DFT results

Within BLYP, hcp Tm (P63/mmc) is found to have a B_0 of 44 GPa. When it is measured, the bulk modulus is 44.5 GPa (hcp, 300 K).
Within HSE06, wurtzite MgTe (P63mc) is found to have a V/N of 33.7 A^3/atom. Measurements on it find a volume of 33.00 Å³/atom (diffraction).
NdVO4 (I41/amd) was studied in optB88-vdW, where its lattice parameter along the a axis equals 7.376 Å and its c equals 6.464 Å. When NdVO4 (I41/amd) is measured, a = 7.331, c = 6.436 Å (zircon, powder XRD Rietveld).
Within AM05, alpha-CdSO4 is found to have a lattice parameter along the a axis of 6.488 Å, a lattice parameter b of 4.816 Å and a c of 4.842 Å. In the lab, CdSO4 (Pmn21) shows a = 6.558, b = 4.698, c = 4.719 Å (diffraction, on the paper's own axes).
Within SCAN, perovskite BaZrS3 (Pnma) is found to have a V/N of 25.1 A^3/atom.
Within r2SCAN+D4, CaTiSiO5 (C2/c) is found to have a heat of formation of -3.37 eV atom⁻¹. In the lab, CaTiSiO5 (sphene) shows a formation enthalpy of -621.95 kcal/mol (298 K).
MnPS3 (C2/m) was studied in revPBE+D3 (remark: D3 may have made this false; in its own antiferromagnetic order), where its net magnetic moment μ equals 0.00 μB/atom.
Within RPBE, L21 Ni2NbAl is found to have a lattice parameter along the a axis of 6.036 Å. Experimentally, it has a = 5.974 Å (Cu2MnAl type).
Within r2SCANh, yttrium boride (YB4) (P4/mbm) is found to have a heat of formation of -0.66 eV atom⁻¹. Experimentally, it has a formation enthalpy of -261.7 kJ/mol (UB4 type, 298 K, reaction calorimetry with Pt).
Mg2Si (Fm-3m) was studied in r2SCANh, where its B_0 equals 59 GPa. Measurements on Mg2Si (Fm-3m) find a bulk modulus of 57 GPa.
potassium gallium tin selenide (KGaSnSe4) (I222) was studied in vdW-DF3-opt2, where its lattice parameter along the a axis equals 6.471 Å, its lattice parameter b equals 8.094 Å and its c equals 8.095 Å.
Within AM05, perovskite KCoF3 (Pm-3m) is found to have a polycrystalline shear modulus G of 33.5 GPa, a tensile modulus (isotropic) of 87.8 GPa, an isotropic Poisson ratio ν of 0.312, a C11 of 131 GPa, a C12 of 51.3 GPa and a C13 of 51.3 GPa. Experimentally, it has a shear modulus of 36.92 GPa (perovskite, 298 K, Hill average of measured single-crystal constants, ultrasonic pulse) and a Poisson's ratio of 0.294 (perovskite, 298 K, Hill average of measured single-crystal constants, ultrasonic pulse).
Within r2SCAN with independent particles and HSE06's gap, zinc selenide (ZnSe) (at the r2SCAN geometry) is found to have an ε_inf of 6.06. As measured, it has an electronic permittivity of 6.1 (zincblende).
Within LAK, rock-salt RbBr (Fm-3m) is found to have a zone-center TO phonon frequency of 98.0 1/cm. Measurements on it find a zone-centre TO phonon of 88 cm⁻¹ (infrared reflectivity oscillator fit).
VCo3 intermetallic (P63/mmc) was studied in r2SCAN, where its μ_spin(V) equals 1.21 μB and its μ_spin(Co) equals 1.20 μB.
Within HISS, LaCuOTe (P4/nmm) (on the r2SCAN structure) is found to have a calculated E_g^dir of 2.57 eV. As measured, it has a band gap of 2.3 eV (ZrCuSiAs type, direct).